Compound; Space group; Method; Formation energy [eV/atom]; experimental value
Co2Ni2P; P4/nmm; r²SCAN; -0.17; -
Ba₃Co₂Si₂F₄; I4/mmm; r²SCAN; -2.42; -
WCl4; C2/m; r²SCAN; -1.05; formation enthalpy -443.5 kJ/mol
Pd₄Pt₃Cu₄; C2/m; r²SCAN; -0.10; -
Sc₅Ga₃; P6₃/mcm; PBE; -0.52; formation enthalpy -475 kJ/mol (give or take 0.021, by high-temperature direct synthesis calorimetry)
YAu₂; I4/mmm; PBE; -0.88; formation enthalpy -253.8 kJ/mol (high-temperature direct synthesis calorimetry)
MnInGaS₄; P3m1; r²SCAN; -0.81; -
Li₅AsSe; R3m; r2SCAN+rVV10; -1.04; -
Ac2CrMoO6; P21/c; r2SCAN+U; -3.06; -
KBaLaI6; P312; r²SCAN; -1.82; -
Cr₃ReB₂; Pma2; r²SCAN; -0.25; -
ZrTiSe₄; P2/m; HSE06+D3; -1.39; -
half-Heusler MgCuSb; -; PBE; -0.28; -
Nb₂Ir₂BeGa₂; P4̄m2; r²SCAN; -0.53; -
CsI; P6₃/mmc; PBE; -1.53; CsI (B2, Pm-3m): formation enthalpy -1.796 eV/atom (298.15 K)
AgAuF4; P4/mcc; HSE06; -1.13; -
LiSrP₇; P2₁3; r2SCANh; -0.52; -
Na₂CuBe₃P₃; Cmcm; r2SCAN+rVV10; -0.41; -
ZrCu₄Cd; F4̄3m; r²SCAN; -0.17; -
BaPtP; P213; r²SCAN; -1.26; -
LuIrH₆; R3̄m; PBE; -0.31; -
Ni₆AlSe₂; I4̄m2; PBE; -0.20; -
Sr2HfO4; Cmce; r²SCAN; -3.44; -
NaVO₂F₂; P2₁; PBE; -2.61; -